Calculated properties

At the SevenNet-0 (machine-learned potential) level, perovskite MgGeO3 [Pnma] shows a ΔH_f of -2.07 eV atom⁻¹. In the lab, MgGeO3 (phase not stated) shows a formation enthalpy of -1208.3 kJ/mol (298 K).

At the GGA-PBE level, an IrCu5(100) slab [#12] (18.8 Å thick film) shows a calculated E_g of 0.00 eV.

According to GGA-PBEsol, O at the N position in willemite-II Si3N4 (doped with 12.5% oxygen) has a cell length a of 6.489 Å, a mean dopant–neighbour distance over the 3 closest atoms of 1.813 Å and a ΔV_atom/V_atom of 1.456 %.

According to r²SCAN, As substituting for S (next to 3 Cd and 1 Hg) in CdHgS2 [R3m] (1 in 14) has a cell length a of 4.189 Å, a lattice constant c of 20.50 Å, a mean dopant–neighbour distance over the 4 closest atoms of 2.568 Å and a ΔV_atom/V_atom of 0.608 %.

At the GGA-PBE level, an ordered Sn0.25Ge0.75(11-20) slab [#160] (d_slab = 8.5 Å, hydrogen termination) shows an excess energy per unit surface area vs. the bulk and free H2 molecules of 0.327 J m-2.

At the r²SCAN level, a CaF2-type NiSi2(111) slab (9.3 Å thick film) (remark: doubtful: it includes the strain energy of another functional's geometry) shows a specific surface energy of 1.12 J m-2.

According to PBE+D3(BJ), TaS2 [#166] has an average volume per atom of 18.8 Å^3/atom. In experiments on TaS2 (Fmm2), the volume is 35.06 Å³/atom (diffraction).

According to GGA-PBEsol, CaCl2-type CaBr2 [Pnnm] has a ΔH_f of -2.18 eV atom⁻¹. Experimentally, it has a formation enthalpy of -682.8 kJ/mol.